- GeIn2O7Si [Cm]: TPSS computed electronic band gap 2.91 eV
- Nb3Ta (110) surface [Fm-3m], 11.7 Å film: DFT-PBE near-Fermi-level density of states (DOS, window half-width ≈ 0.2 eV) 1.449 states/eV per atom
- 3R-MoSe2 [R3m], sheet, 4 layers: PBE+D3(BJ) computed electronic band gap 0.82 eV [measured: MoSe2 (3-layer polytype, R3m): optical gap 1.4 eV (nanostructure, 2 layers, 4 K, photoluminescence)]
- NbMoSe4 [P-6m2], neutral Mo vacancy, 24-atom cell, from the pure elements: PET-OMat-S (machine-learned potential) (remark: doubtful: it includes the strain energy of another functional's geometry) E_f 4.90 eV
- AuInSn [C2/m], (110) surface, 10.7 Å film: DFT (LDA) (remark: doubtful: it includes the strain energy of another functional's geometry) γ_surf 0.76 J/m^2
- Br2ClIK4 [I4/mmm]: PET-OMat-S (machine-learned potential) (remark: doubtful: the cell and its end members may not have kept one structure) formation energy referenced to the Im-3m phases of K4Br3Cl and K4I3Cl 9.888 meV per atom
- Ti3NbAl2C2 [P3m1], Ge substituting for C (next to 6 Ti), 25% Ge: DFT-PBE a 3.054 Å, cell length c 14.74 Å, mean dopant-site bond length (CN = 6) 2.763 Å, lattice volume change on a per-atom basis 5.389 %
- AlGa4In2O12Sc [P1]: DFT-PBE volume 11.9 Å³ per atom
- As2Ga3Sb [Imm2]: BLYP+D3(BJ) computed electronic band gap 0.00 eV
- Hg8S3Te6Zn [P31m]: Stillinger-Weber (force field) bulk modulus K 51 GPa
- N2OTi2 (010) surface [Cmc21], 12.1 Å film: DFT-PBE computed electronic band gap 1.89 eV
- GaInNSb (11-20) surface [R3m], 5.8 Å film: vdW-DF-C09 (remark: doubtful: it includes the strain energy of another functional's geometry) γ_surf 0.64 J/m^2
- B2SiV5 [I4/mcm], C_B center, 12.5% C: DFT (LDA) near-Fermi-level density of states (DOS, window half-width ≈ 0.4 eV) 0.432 states/eV per atom
- bismuth phosphide (11-20) surface [R3m], 6.1 Å film: DFT-PBEsol mean NN distance 2.585 Å, slab thickness d between the centres of the outermost atoms 3.833 Å, minimum nearest-neighbour distance 2.476 Å
- BiSbTe3 [P1], neutral V_Te center (site 9 of 9), 30-atom cell, from the pure elements: DFT (LDA) (remark: doubtful: it includes the strain energy of another functional's geometry) E_f 1.63 eV
- NbSi4Y [Amm2], neutral V_Nb center, 30-atom cell, from the pure elements: DFT-PBEsol E_f 2.81 eV